First-principles data

Al₃Co (Pm-3m); PBEsol; mean density of states in a window of roughly ±0.4 eV centred on E_F: 0.407 states/eV per atom
alpha-SSn (110) (Pnma), 3.8 Å thick layer; PBE; computed bandgap energy: 1.04 eV; vs experimental value: bulk SSn (orthorhombic layered, Pnma): band gap 1.15 eV (80 K, optical absorption)
Ga₅InTe₆ (Cm), neutral Ga vacancy defect (Vac_Ga) (site 5 of 5), 36-atom simulation cell, with respect to the elemental phases; MACE-MPA-0+D3(BJ) (machine-learned potential); ΔE_f: 1.42 eV
Zr3SiO8 (P-43m), Hf substituting for Si, 1 in 4; HSE06@PBE; computed largest spacing between adjacent energy levels near the Fermi level: 6.032 eV; computed ε(lowest unoccupied) − ε(highest occupied): 6.032 eV
Ga3AlAs4 (Cm), (010) surface, 4.1 Å film; PBE; average nearest-neighbor distance: 2.434 angstrom; film thickness t from the outermost nuclear positions: 2.507 angstrom; shortest interatomic distance: 2.428 angstrom
MgCd4ZnSe5S (Pm); LDA; formation enthalpy: -0.69 eV/atom
AsFeLi (P4/nmm), Ni-for-Li substitution (Ni_Li), substitution level 1/8; PET-OMat-S (machine-learned potential); substitutional energy: 1.01 eV
CSi₃ (11-20) (R3m), 8.2 Å thick layer; PBEsol; work function φ: 4.69 eV
CSi (10-10) (P6₃/mmc), 4.9 Å thick layer; PBEsol (remark: doubtful: the gap is so narrow that the bands may be crossed or inverted); computed bandgap energy: 0.07 eV; vs experimental value: bulk CSi (4H, P63mc): band gap 3.26 eV (indirect)
TiW (010) (Cmmm), 4.5 Å thick layer; EAM (force field); specific surface energy: 1.92 J/m²
fcc Ca (110), 5.8 Å thick layer; PBE; mean density of states in a window of roughly ±0.2 eV centred on E_F: 1.614 states/eV per atom
zinc-blende InP (F-43m), neutral interstitial Cu (Cuᵢ), P-rich limit, 32-atom supercell; PET-OMat-S (machine-learned potential); ΔE_f: 1.12 eV
4H-SZn (11-20), 7.6 Å thick layer; PBE0; VBM depth below vacuum: 7.26 eV; vs experimental value: SZn (phase not stated): ionisation energy 7.5 eV (photothreshold)
MoS₂Te₂W (Cm), two-dimensional crystal, 1-layer; rev-vdW-DF2; formation enthalpy: -0.48 eV/atom
Ta₄Zn₅ (I4/mmm), neutral Ta on the Zn site (Ta_Zn) (14-fold site), 27-atom simulation cell; PBE; mean outward displacement of first-shell atoms from the defect site: 0.009 angstrom; maximum host-atom displacement Δr_max: 0.188 angstrom
3R-MoSe2 (R3m), sheet, 2 layers; PBE+D3(BJ) (remark: doubtful); E_vac − E_CBM: 3.95 eV
In₂Na (P6/mmm), neutral Na vacancy defect (Vac_Na), 36-atom simulation cell; WC; mean density of states in a window of roughly ±0.4 eV centred on E_F: 0.416 states/eV per atom
AsIn₆P₅ (010) (Cm), 18.8 Å thick layer; PBE; computed smallest direct gap: 0.869 eV
O₃TlV (R-3); PBEsol; formation enthalpy: -1.47 eV/atom
CMoN₂Nb₂ (P-6m2); MACE-MPA-0 (machine-learned potential); incompressibility: 325 GPa
Al2CS (R3m), (11-20) surface, 13.8 Å film; PBE+D2; computed smallest direct gap: 0.880 eV
hexagonal close-packed Ir, Ni at a substitutional site (Ni_Ir), substitution level 1/36; r2SCAN (remark: doubtful: it includes the strain energy of another functional's geometry); substitutional energy: -0.01 eV
ordered W₀.₆Mo₀.₄Si₂ (001) (C2/m), 14.8 Å thick layer; PBEsol; specific surface energy: 2.43 J/m²
ordered Ga₀.₂₅Al₀.₇₅N (P3m1), O-for-N substitution (O_N) (site 2 of 4), 1-in-16 doping, with +3% equibiaxial strain parallel to (0001); rSCAN; computed largest spacing between adjacent energy levels near the Fermi level: 3.175 eV; computed ε(lowest unoccupied) − ε(highest occupied): 0.000 eV; vs experimental value: Ga0.25Al0.75N (alloy, wurtzite, P63mc): band gap 5.25 eV (film, 300 K, deep-UV photoluminescence)